Task: estimate the PBEsol+D3 result for Cs2SrHgCl6 in Fm-3m.
Answer: computed electronic band gap 2.6 eV

Task: estimate the HSE06 result for tetragonal WZr4TiN6 in P4mm (in the HfZr4TiN6 lattice).
Answer: computed electronic band gap 0.0 eV

Q: What does HSE06 give for tetragonal Ti3WNi2 in P4/mmm?
A: The computed electronic band gap is 0.0 eV.

Q: What does optB88-vdW give for monoclinic Au2GeO3 in Cc?
A: The computed electronic band gap is 0.3 eV.

Task: estimate the PBEsol result for tetragonal Ba10CaLa in I4/mmm (biaxially strained by +1% in the (100) plane).
Answer: computed electronic band gap 0.0 eV

Measurements on unstrained In2Te3 (sphalerite, F-43m) find a band gap of 1.04 eV.
Task: estimate the LDA+SOC result for Bi2Te3-type In2Te3 in R-3m (+2.4% [0001] uniaxial strain).
Answer: computed electronic band gap 0.0 eV

Task: estimate the TASK result for AlIn3N2PAs in P1 (-3% uniaxial strain along [001], other dimensions held).
Answer: computed electronic band gap 1.2 eV

Q: What does HSE06 give for Sr2MnO2Cl2 in I4/mmm?
A: The computed electronic band gap is 1.4 eV.

Task: estimate the HSE06 result for tetragonal NbW5Ta2 in I4/mmm (in the NbW5Mo2 lattice).
Answer: computed electronic band gap 0.0 eV

Q: What does r2SCAN+D3(BJ)-ATM give for trigonal InGa2Al3As6 in P3m1 (biaxially strained by +3% in the (0001) plane)?
A: The computed electronic band gap is 0.7 eV.

Q: What does CAM-B3LYP give for cubic TiOsAl2 in F-43m?
A: The computed electronic band gap is 3.1 eV.

Task: estimate the vdW-DF-cx result for monoclinic Sr3CaSb8 in Cm.
Answer: computed electronic band gap 0.0 eV

Task: estimate the r2SCAN result for MgCd2HgS4 in I-42m (+1% biaxial strain in the (001) plane, other dimensions held).
Answer: computed electronic band gap 1.5 eV

Task: estimate the HISS result for Cu2Al5 in C2/m.
Answer: computed electronic band gap 0.0 eV

Task: estimate the PBEsol result for tetragonal V8MoWAl2 in I4/mmm.
Answer: computed electronic band gap 0.0 eV

In experiments on unstrained Sr2YNbO6 (P21/c), the band gap is 3.9 eV (powder, diffuse reflectance).
Task: estimate the HSE06 result for Sr2YNbO6 in C2/m (on the lattice of Sr2ScNbO6).
Answer: computed electronic band gap 5.1 eV

As measured, CdSnO3 (R-3) has a band gap of 3.07 eV (ilmenite).
Task: estimate the r2SCAN0 result for ilmenite CdSnO3.
Answer: computed electronic band gap 3.9 eV

Q: What does HSE06 give for monoclinic NaHF in C2/m?
A: The computed electronic band gap is 8.4 eV.

Q: What does PBEsol+DMFT give for trigonal TiTa2W3N6 in P3m1?
A: The computed electronic band gap is 0.0 eV.

Q: What does r2SCAN give for GePb2Te3 in P-3m1 (at 6 GPa)?
A: The computed electronic band gap is 0.5 eV.

Task: estimate the HSE06 result for orthorhombic CuAu5 in Cmmm.
Answer: computed electronic band gap 0.0 eV

Task: estimate the r2SCAN+SOC result for TiAl3-type TaNi3 (biaxially strained by -2.4% in the (001) plane).
Answer: computed electronic band gap 0.0 eV

Q: What does N12 give for orthorhombic Ba4PCl5 in Immm?
A: The computed electronic band gap is 1.7 eV.

Q: What does evGW@r2SCAN give for orthorhombic SrScAgS3 in Cmcm (in the SrScAgSe3 lattice)?
A: The computed electronic band gap is 3.6 eV.